Simulation summary

SnCdCa2Cl8 (space group P4mm), under an applied pressure of 3 GPa by PBE+D3(BJ) => volume per atom 24.9 Å3/atom
Li2SO3 (space group Cc) by WC (remark: doubtful) => electron effective mass m* 1.46 m₀
PtSe2, sheet, -0.75% biaxial strain in its plane by DFT (PBE) => calculated direct gap E_g,dir 1.607 eV
Mn4HoAs12 (space group Im-3) by DFT (PBE) => heat of formation -0.27 eV/atom
GeInSbSe4 (space group I-4m2) by DFT (PBEsol) => heat of formation -0.25 eV/atom
tetragonal Ni3La4O10, +1% strain applied along the [001] axis by DFT (PBEsol) (remark: doubtful) => net magnetic moment μ 0.01 μB/atom
GeSb (space group Fm-3m), (001) biaxial strain, ε_∥ = +3%, ε_⊥ = 0 by DFT (PBE) => calculated bandgap energy 0.00 eV
Ni8PdFe2Mn (space group P4mm) by LAK => D(E) averaged from about 0.4 eV below to about 0.4 eV above E_F 0.451 states/eV per atom, DOS spin polarization near E_F -42.92 %, maximum local spin moment 3.737 μB
NbWMoS6 (space group Cm), -1% biaxial strain in the (100) plane by GFN1-xTB (tight binding) => volume per atom 16.5 Å3/atom
BiCoTi (space group F-43m) by PET-OMat-S (machine-learned potential) => lowest zone-center optical phonon frequency (negative if imaginary) 200.9 cm^-1
PbHgMn4 (space group P-6m2), +1.2% biaxial strain parallel to (10-10) by revTPSS => net magnetic moment μ 0.04 μB/atom
WHfSi (space group P3m1) by DFT (PBEsol) => B_0 167 GPa
BiBeLi (space group P4/nmm) by PET-OMat-S (machine-learned potential) => G_VRH 15.74 GPa, polycrystalline Young's modulus (Hill) 41.11 GPa, elastic tensor component C11 77.69 GPa, elastic tensor component C12 21.23 GPa, elastic tensor component C13 19.05 GPa, elastic tensor component C33 50.64 GPa
Si2AsP, sheet, +2% biaxial strain in its plane by AM05 => E_vac − E_CBM 3.81 eV
GaNi2Al (space group Fm-3m) by vdW-DF-cx => heat of formation -0.55 eV/atom
cinnabar-type HgTe by DFT (PBEsol) => G_VRH 14.76 GPa, polycrystalline Young's modulus (Hill) 38.34 GPa, elastic tensor component C11 47.94 GPa, elastic tensor component C12 16.65 GPa, elastic tensor component C13 26.04 GPa, elastic tensor component C33 56.29 GPa; vs experiment: HgTe (F-43m): shear modulus 14.7 GPa, Young's modulus 39.4 GPa (290 K, Hill average from single-crystal stiffnesses)